Computed values

HSE06 gives Ag1 Cu4 Ga1 (Cmmm, #65) an atomic volume of 13 Å³ per atom.
PET-OMat-S (machine-learned potential) gives Ni2 Zn3 Zr1 (P6/mmm, #191) an atomic volume of 14 Å³ per atom.
r2SCAN predicts that Al3 Ga1 La2 Pd4 (P-4m2, #115) (-2.4% uniaxial strain along [001]) has an atomic volume of 20 Å³ per atom.
HSE06 gives Mg3 Pt2 Sn2 (R-3m, #166) an atomic volume of 19 Å³ per atom.
HSE06 gives Co2 Cu3 (R-3m, #166) an atomic volume of 12 Å³ per atom.
HSE06 predicts that Cs3Rb3Bi2 (P3m1) (-0.8% biaxial strain in the (0001) plane) has an atomic volume of 55 Å³ per atom.
r2SCAN+SOC predicts that C1 Sb1 Zr6 (R-3, #148) has an atomic volume of 21 Å³ per atom.
HSE06 gives Pb1 Se7 Te1 Zn7 (P3m1, #156) an atomic volume of 25 Å³ per atom.
r2SCAN gives orthorhombic perovskite MgTiO3 (Pnma) an atomic volume of 10 Å³ per atom. As measured, MgTiO3 (R-3) has a volume of 10.25 Å³/atom (diffraction).
PBEsol gives Au6 Ba2 Ge1 Si1 (P4mm, #99) (at 8 GPa) an atomic volume of 21 Å³ per atom.
PBEsol predicts that Pb2Cd2S3Te (P4mm) has an atomic volume of 25 Å³ per atom.
SevenNet-l3i5 (machine-learned potential) gives Ge4 Nb3 Ti3 (Amm2, #38) (+1% biaxial strain in the (001) plane) an atomic volume of 17 Å³ per atom.
r2SCAN+D3(BJ) predicts that Li (Fm-3m, #225) has an atomic volume of 20 Å³ per atom. In the lab, it shows a volume of 21.35 Å³/atom (diffraction).
PET-OMat-S+D3(BJ) (machine-learned potential) gives C8H10 (Pbca, #61) (-3% biaxial strain in the (100) plane) an atomic volume of 9 Å³ per atom. Measurements on unstrained C8H10 (Pbca) find a volume of 9.77 Å³/atom (150 K, diffraction).
PBEsol gives Cu6 O7 Si2 (P2/c, #13) an atomic volume of 11 Å³ per atom.
PET-OMat-S (machine-learned potential) gives F6 Ge1 K2 Mn1 (R-3, #148) (-1% biaxial strain in the (0001) plane) an atomic volume of 16 Å³ per atom.
r2SCAN+rVV10 predicts that Hf1 S1 Te1 (R-3m, #166) (at 2 GPa) has an atomic volume of 25 Å³ per atom.
SevenNet-0 (machine-learned potential) predicts that CaGaF5 (C2/m) has an atomic volume of 15 Å³ per atom.
HSE06 gives Cd3 Hg2 Se6 Zn1 (P3m1, #156) an atomic volume of 28 Å³ per atom.
MACE-MPA-0 (machine-learned potential) predicts that In2 Ir1 (Fm-3m, #225) has an atomic volume of 22 Å³ per atom.
AM05 gives δ-AuSn (+0.75% uniaxial strain along [0001]) an atomic volume of 23 Å³ per atom. Experiment gives unstrained AuSn (P63/mmc) a volume of 22.35 Å³/atom (diffraction).
r2SCAN gives Co1 Cr1 O6 Tl1 (P312, #149) an atomic volume of 11 Å³ per atom.
r2SCAN gives Al1 Cu1 Te2 (Fdd2, #43) an atomic volume of 27 Å³ per atom.
r2SCAN+rVV10 predicts that Se6 Ti1 W2 (P-6m2, #187) has an atomic volume of 22 Å³ per atom.
PET-OMAD-S (machine-learned potential) predicts that Sr (Im-3m, #229) (+0.75% biaxial strain in the (111) plane) has an atomic volume of 52 Å³ per atom. Measurements on unstrained Sr (Fm-3m) find a volume of 56.32 Å³/atom (diffraction).
PET-OMat-S (machine-learned potential) gives Ca6 O1 Sc2 (Fm-3m, #225) an atomic volume of 31 Å³ per atom.
SCAN+rVV10 predicts that CsCl-type CaO (at 2 GPa) has an atomic volume of 12 Å³ per atom. In experiments on CaO (Fm-3m) at ambient pressure, the volume is 13.92 Å³/atom (298 K, diffraction).
PBEsol gives L12 Pt3Ag (Pm-3m, #221) (+0.75% uniaxial strain along [111]) an atomic volume of 15 Å³ per atom. Experiment gives unstrained Pt3Ag (Pm-3m) a volume of 14.83 Å³/atom (diffraction).
PBEsol gives Co3 N1 (P6322, #182) (+0.8% biaxial strain in the (10-10) plane) an atomic volume of 9 Å³ per atom.
MACE-MPA-0 (machine-learned potential) gives Hg1 Sb4 Sn2 Zn1 (Ama2, #40) an atomic volume of 34 Å³ per atom.
PBEsol predicts that Ag2 Mg1 S1 Si1 Te3 (P1, #1) has an atomic volume of 28 Å³ per atom.
rVV10 predicts that C12H10Cl2ZnN2O4 (P-1, #2) (+1.5% uniaxial strain along [100]) has an atomic volume of 10 Å³ per atom.